Computed values

Measurements on Fe2O3 (epsilon, orthorhombic, Pna21) find a bulk modulus of 173 GPa (nanostructure, synchrotron powder XRD in diamond anvil cell). Fe2O3 (Pna21) was studied in r2SCAN+U+rVV10, where its bulk elastic modulus equals 190 GPa.